{"formula": "Ga5AlN6", "sg": "P3m1, trigonal", "xc": "DFT (PBE)", "calculated lowest direct bandgap [eV]": 1.968}
{"formula": "zirconium titanate", "sg": "Cmmm, orthorhombic", "case": "shear strain of +1.5% between the [100] and [010] directions", "xc": "AM05+U", "calculated lowest direct bandgap [eV]": 2.552, "measured": "unstrained ZrTiO4 (alloy, Pbcn): band gap = 3.65 eV (diffuse reflectance at room temperature)"}
{"formula": "SrGeMoO6", "sg": "P312", "case": "-1.5% biaxial strain in the (11-20) plane", "xc": "HSE06@PBE", "calculated lowest direct bandgap [eV]": 3.743}
{"formula": "10H-silicon carbide", "sg": "P3m1, trigonal", "case": "-2% strain applied along the [0001] axis", "xc": "GFN1-xTB (tight binding)", "calculated lowest direct bandgap [eV]": 3.014, "measured": "unstrained SiC (cubic, F-43m): smallest direct gap = 6.0 eV (300 K)"}
{"formula": "aluminum niobate", "sg": "Pmn21, orthorhombic", "xc": "DFT (PBEsol)", "calculated lowest direct bandgap [eV]": 2.558}
{"formula": "InGa3Te2Se2", "sg": "P3m1, trigonal", "case": "biaxial ε∥ = +2%, (0001) plane", "xc": "HSE06@PBE", "remark": "doubtful: the gap is so narrow that the bands may be crossed or inverted", "calculated lowest direct bandgap [eV]": 0.110}
{"formula": "InI", "case": "sheet, -1.6% biaxial strain in its plane", "xc": "HSEsol", "calculated lowest direct bandgap [eV]": 2.540}
{"formula": "Sr3ZrSn2O9", "sg": "Cmmm", "case": "-2% biaxial strain in the (010) plane", "xc": "DFT (PBEsol)", "calculated lowest direct bandgap [eV]": 3.123}
{"formula": "WZ aluminum arsenide", "case": "in the unit cell of GaAs", "xc": "GW (G₀W₀@PBEsol)", "calculated lowest direct bandgap [eV]": 2.607, "measured": "unstrained AlAs (zincblende, F-43m): smallest direct gap = 3.03 eV (300 K, excitonic gap, high impurity content, photoluminescence)"}
{"formula": "WMoTeSe3", "sg": "P1, triclinic", "case": "+1% strain applied along the [001] axis", "xc": "GLLB-SC", "calculated lowest direct bandgap [eV]": 1.449}
{"formula": "zirconium oxysulfide", "sg": "P-4m2, tetragonal", "case": "at 15 GPa", "xc": "DFT-LDA", "calculated lowest direct bandgap [eV]": 1.964}
{"formula": "orthorhombic cesium lead bromide", "case": "+1% strain applied along the [100] axis", "xc": "r2SCAN+rVV10", "calculated lowest direct bandgap [eV]": 3.362}
{"formula": "cristobalite-type boron phosphate", "sg": "I-4, tetragonal", "case": "-0.5% strain applied along the [110] axis", "xc": "HSE06 hybrid DFT", "calculated lowest direct bandgap [eV]": 9.395}
{"formula": "Li3Te4TaO12", "sg": "P1", "xc": "HSE06 hybrid DFT", "calculated lowest direct bandgap [eV]": 4.348}
{"formula": "Sc2Se2Te", "sg": "R-3m, rhombohedral", "xc": "HSE03", "calculated lowest direct bandgap [eV]": 2.168}
{"formula": "TaSbMo2O11", "sg": "R3m, rhombohedral", "xc": "HSE06 hybrid DFT", "calculated lowest direct bandgap [eV]": 4.460}
{"formula": "GaAl3Sb4", "sg": "P-4m2, tetragonal", "xc": "DFT-LDA", "calculated lowest direct bandgap [eV]": 0.845}
{"formula": "KYS2", "sg": "R-3m", "case": "+3% biaxial strain in the (0001) plane", "xc": "r2SCAN meta-GGA", "calculated lowest direct bandgap [eV]": 3.409}
{"formula": "zirconium diselenide", "case": "two-dimensional structure", "xc": "DFT (PBEsol)", "calculated lowest direct bandgap [eV]": 1.058}
{"formula": "zinc-blende ZnS", "sg": "F-43m, cubic", "case": "-1.6% strain applied along the [110] axis", "xc": "DFT (PBEsol)", "calculated lowest direct bandgap [eV]": 1.831, "measured": "unstrained ZnS (zincblende, F-43m): band gap = 3.7 eV (300 K)"}
{"formula": "InAl3Sb4", "sg": "Pmm2, orthorhombic", "case": "biaxial ε∥ = -0.75%, (100) plane", "xc": "PBE+D3(BJ)", "calculated lowest direct bandgap [eV]": 1.079}
{"formula": "Sr2TiSnO6", "sg": "I4/m", "xc": "GW (G₀W₀@PBE)", "calculated lowest direct bandgap [eV]": 4.626}
{"formula": "K2O6BrCl", "sg": "R3m, rhombohedral", "case": "+2.4% strain applied along the [1-100] axis", "xc": "HSEsol", "calculated lowest direct bandgap [eV]": 5.834}
{"formula": "ScSbSTe2", "sg": "R3m, rhombohedral", "xc": "HSE06 hybrid DFT", "calculated lowest direct bandgap [eV]": 1.520}